crystal  symmetry  system  theory  result  experiment
Cl–Si₄–NC film strained by +1% and hole-doped to 24.5×10¹² cm⁻²  -  -  DFT-r2SCAN  Stark shift of the gap -33 meV  -
K2NiF4-type Cs2CdCl4  I4/mmm  -  DFT-r2SCAN  volume 34.1 Å³ per atom  volume 33.36 Å³/atom (diffraction)
bismuthyl nitrate  Pcca  -  r2SCAN+rVV10  volume 12.2 Å³ per atom  -
barium copper selenide BaCu₃Se₃  Cmcm  -  DFT-r2SCAN  net moment 0.00 μB per atom  -
0.24% Mg-doped Al with 60 nm grains and Σ5(310) GBs  -  -  Ours   (PBE) with saddles  activation energy of the metal in the covered boundary 0.978 eV; solute left in the grains 0.086 at%; segregation energy -0.465 eV; log10 of the lifetime in hours 0.87  -
thorium iridium germanide ThIrGe₂  Immm  (105) face  DFT-r2SCAN  adsorption energy of whole CH4 in r2SCAN -0.28 eV  -
Ba₂CaB₆O₁₂  R3̄  -  DFT-HSE06  computed band gap 6.96 eV  optical gap 6.97 eV (single crystal, UV transmission cutoff)
AcRuGe  I41md  -  DFT-r2SCAN  energy of formation -0.53 eV per atom  -
three-coordinated O vacancy next to Al and Mg dopants in the polar phase of HfO₂ (Δμ(O) = −2 eV)  -  -  DFT-HSE06  depth of the first electron 1.05 eV; optical depth of the first electron 2.25 eV; correlation energy U 0.135 eV; binding energy 2.43 eV  -
intermetallic CsPt₂Sn₂  I4/mmm  (001) face  DFT-PBE  work function 1.10 eV  -
intermetallic LiBaBi  P6₃/mmc  -  HSE06+D3  computed band gap 0.94 eV  -
Ti2Pt3Al8  P4/mmm  -  DFT-r2SCAN  largest atomic moment 0.59 μB; magnetisation 0.00 T; size of the spin polarisation at Fermi level 0.0 %; lead of parallel spins over the best other order -21 meV per magnetic atom  -
cadmium pyrophosphate  C2/m  -  r2SCAN+D4  energy of formation -2.16 eV per atom  -
yttrium nickel phosphide YNi₂P₂  P4/nmm  -  DFT-PBEsol  net moment 0.00 μB per atom  -
Ru: the Ru(0001) surface with 2 O and 1 H added, structure 9eda89  -  -  Ours   (PBEsol)  energy from the start -0.34 eV  -
delafossite silver indium oxide  -  -  optB86b-vdW  net moment 0.00 μB per atom  -